[PBE0-1/3] Cu3NaO2 in P-3m1: calculated band gap E_g = 3.70 eV
[DFT (r2SCAN)] AgCuTi4 in P4/mmm, with the lattice vectors of Ti4AuAg: intrinsic resistivity at 300 K = 47.8 uOhm cm
[DFT (PBEsol)] Ti8CuAgZn2 in I4/mmm: DOS near E_F (about ±0.4 eV) = 0.869 states/eV per atom, mixing enthalpy with respect to P4/mmm Ti4AgZn and P4/mmm Ti4CuZn = 11.84 meV atom⁻¹
[DFT (r2SCAN)] AlGa3N3As in Pm, (001) in-plane biaxial strain of -2.4%: d_max from As to its first coordination shell = 2.322 Å, lattice strain perpendicular to the (001) planes = 1.966 %
[DFT (r2SCAN)] Rb2Au2SeS in Amm2: volume per atom = 31.6 A^3/atom
[DFT (PBEsol)] C49 TiSi2, (100) in-plane biaxial strain of -1%: lowest ω_opt(Γ) (< 0 if imaginary) = 196.1 cm^-1
[PET-OMat-S+D3(BJ) (machine-learned potential)] Zn6Te5S in Cm: E_form = -0.36 eV atom⁻¹
[hybrid DFT (HSE06)] ZrCoAs in F-43m: lowest ω_opt(Γ) (< 0 if imaginary) = 227.7 cm^-1
[DFT (r2SCAN)] Mg3Ge2CN6 in C2/m: volume per atom = 12.2 A^3/atom
[DFT (PBEsol)] CaCAs2 in R-3m: directionally averaged hole effective mass (harmonic mean) = 0.172 mₑ, C11 = 30.88 GPa, C12 = 24.67 GPa, C13 = 27.04 GPa, C33 = 61.99 GPa
[TM] Hf4PtPd in P4/mmm, -2.4% uniaxial strain along [001]: volume per atom = 18.7 A^3/atom
[vdW-DF-cx] MoTaSi2P2 in P4mm: DOS near E_F (about ±0.2 eV) = 0.349 states/eV per atom
[SCAN] Nb2O3 in C2/c: calculated band gap E_g = 0.00 eV
[PET-OMat-S+D3(BJ) (machine-learned potential)] Cd4S3Te in Pm: E_form = -0.58 eV atom⁻¹
[WC] Cu2GaAlSe2S2 in P1: electron band mass = 0.14 mₑ
[MACE-MPA-0 (machine-learned potential)] Co6GdLaB4 in P6/mmm: C44 = 107.9 GPa, highest zone-center phonon frequency of the computed cell = 674.8 cm^-1, mixing enthalpy with respect to P6/mmm GdCo3B2 and P6/mmm LaCo3B2 = 4.763 meV atom⁻¹, Voigt-Reuss-Hill Poisson ratio ν_VRH = 0.285, isotropic aggregate V_P = 6.226 km s⁻¹, transverse sound velocity v_t of the polycrystalline aggregate = 3.415 km s⁻¹
[DFT (r2SCAN)] MoTiGe2Si2 in Amm2, uniaxially strained by +1% along [001]: volume per atom = 14.6 A^3/atom
[DFT (r2SCAN)] MoWTa2C4 in Amm2: intrinsic resistivity at 300 K = 53.0 uOhm cm
[r2SCAN+D3(BJ)-ATM] MoTi2C2Si in P-6m2: E_form = -0.75 eV atom⁻¹
[WC] Sc4GaC2Sb in P-6m2 (remark: doubtful: the average over energy may be far from the value at the Fermi level itself, and can even change the other way): DOS near E_F (about ±0.2 eV) = 0.382 states/eV per atom
[DFT (PBEsol)] PtMo4 in R-3m: DOS near E_F (about ±0.2 eV) = 0.819 states/eV per atom, arithmetic mean of the Voigt and Reuss shear moduli = 101.4 GPa, Young's modulus E in the Hill approximation = 270.8 GPa, C11 = 425.6 GPa, C12 = 245.1 GPa, C13 = 162.0 GPa
[DFT (r2SCAN)] SnSi3 in Pmmn, (010) in-plane biaxial strain of -2.25%: volume per atom = 22.7 A^3/atom
[DFT (r2SCAN)] FeNb5 in Cmmm, with the lattice vectors of V5Fe: DOS near E_F (about ±0.2 eV) = 0.553 states/eV per atom
[DFT (r2SCAN)] 2H-AlAgO2: volume per atom = 11.0 A^3/atom [lab value: volume 11.09 Å³/atom (diffraction)]